compound & symmetry & system & measured & theory & remark & result \\
\hline
IrTe$_{6}$Cl$_{3}$ & R-3c, #167 & - & - & derived from AMSET without the carriers' screening of phonons (r²SCAN's bands fitted to HSE06's, with spin-orbit coupling), and from the phonons' Boltzmann equation (r²SCAN+rVV10) & - & maximum p-type thermoelectric figure of merit at 600 K (κ$_{L}$ scaled from 300 K) 0.228 \\
Y$_{2}$MgIr$_{2}$ & Immm, #71 & - & - & DFT-r2SCAN & - & magnetization M 0.00 Bohr magnetons per atom \\
ZrTa$_{3}$C$_{4}$ & I4/mmm, #139 & element: Ta & - & a learned potential, harmonic, on a structure that the potential relaxed and DFT didn't & - & minimum optical mode frequency at Γ from a machine-learning force field (MLFF, imaginary modes negative) 121 cm⁻¹; ML-potential frequency of the top Gamma-point phonon excluding the LO shift 670 cm⁻¹; minimum phonon frequency over cell-doubling q-points with a machine-learned interatomic potential (negative values denote imaginary frequencies) 83 cm⁻¹; frequency of the most unstable phonon mode with a machine-learned interatomic potential (negative, or 0 if all modes are stable) 0 cm⁻¹; upper limit of the phonon spectrum predicted by an ML potential 737 cm⁻¹; average phonon frequency from a machine-learning interatomic potential 384 cm⁻¹ \\
HfAsH & P-6m2 & (20-21) surface & - & r²SCAN+rVV10 & - & surface energy 1.86 J/m² \\
Li$_{3}$Sc$_{5}$O$_{8}$ & P-4m2, #115 & - & - & DFT-r2SCAN & - & G 112 GPa; elastic modulus (E) 272 GPa \\
Y4SnN3 & P63/mmc & (0001) surface & - & DFT-r2SCAN & - & surface energy 1.86 J/m² \\
Mg$_{2}$HgCdS$_{4}$ & I-42m, #121 & - & - & DFT-HSE06 & - & highest zone-centre vibrational wavenumber from HSE06, excluding the LO shift 339 cm⁻¹; HSE06 I$_{IR}$ of the most intense line 882 km/mol per formula unit; ΣI_IR/V (all modes, HSE06) 14.35 km/mol per Å³; relative contribution of the most intense peak to the total infrared intensity at the HSE06 level 32 % \\
Mg$_{2}$CdZnS$_{4}$ & Pmn2$_{1}$, #31 & - & - & DFT-r2SCAN & - & magnetization M 0.00 Bohr magnetons per atom \\
Zn$_{4}$Se$_{3}$S & I-42m, #121 & temperature: 300, bands: hse06, carriers: electrons, doping: 19 & - & AMSET without the carriers' screening of phonons (r²SCAN's bands fitted to HSE06's, with spin-orbit coupling) & - & μ$_{n}$ at room temperature from AMSET 388 cm²/Vs; AMSET electron mobility along the second-best axis at room temperature 375 cm²/Vs; polar optical phonon (POP) fraction of intrinsic electron scattering at room temperature 97 %; electron POP scattering rate at room temperature (undoped crystal) 27.6 per ps; AMSET-calculated mobility at room temperature for an electron concentration of 10¹⁹ cm⁻³ 176 cm²/Vs; σ (AMSET, n$_{e}$ = 10¹⁹ cm⁻³, T = 300 K) 283 S/cm \\
Sc$_{2}$RhIn & Fm-3m, #225 & - & - & DFT-r2SCAN & - & magnetization M 0.00 Bohr magnetons per atom \\
BaP$_{3}$ & C2/m, #12 & - & - & DFT-HSE06 & - & theoretical direct band gap 1.33 eV \\
CaZnF$_{4}$ & I4$_{1}$/a, #88 & - & highest zone-centre phonon 474 cm⁻¹ (scheelite, single crystal, 300 K, Raman scattering) & r²SCAN+rVV10 & without LO-TO splitting & top zone-centre optical mode 484 cm⁻¹ \\